{"formula": "moschelite (HgI)", "sg": "I4/mmm", "case": "-0.75% uniaxial strain along [100]", "xc": "r2SCAN+D3(BJ)", "average volume per atom [Å³/atom]": 35.9, "measured": "unstrained HgI (I4/mmm): volume = 34.92 Å³/atom (150 K, diffraction)"}
{"formula": "YLuSi2O7", "sg": "C2", "xc": "DFT-PBE", "average volume per atom [Å³/atom]": 13.2}
{"formula": "TiSiC2", "sg": "R3m", "case": "-1.5% biaxial strain in the (0001) plane", "xc": "PET-OMat-S+D3(BJ) (machine-learned potential)", "average volume per atom [Å³/atom]": 11.4}
{"formula": "inverse perovskite Ba3PbO", "sg": "Pm-3m", "xc": "WC", "average volume per atom [Å³/atom]": 32.1, "measured": "volume = 32.54 Å³/atom (diffraction)"}
{"formula": "Zr2Nb3C2N3", "sg": "R3m", "case": "+2% isotropic strain within the (11-20) plane", "xc": "DFT-PBEsol", "average volume per atom [Å³/atom]": 11.6}
{"formula": "rock-salt PbTe", "sg": "Fm-3m", "xc": "DFT-PBEsol", "average volume per atom [Å³/atom]": 33.5, "measured": "volume = 33.73 Å³/atom (diffraction)"}
{"formula": "Ru", "sg": "Fm-3m", "xc": "AM05", "average volume per atom [Å³/atom]": 13.3, "measured": "Ru (P63/mmc): volume = 13.55 Å³/atom (diffraction)"}
{"formula": "Li2CO3", "sg": "C2/m", "xc": "PET-MAD-S 1.6 (machine-learned potential)", "average volume per atom [Å³/atom]": 8.9, "measured": "Li2CO3 (C2/c): volume = 9.74 Å³/atom (diffraction)"}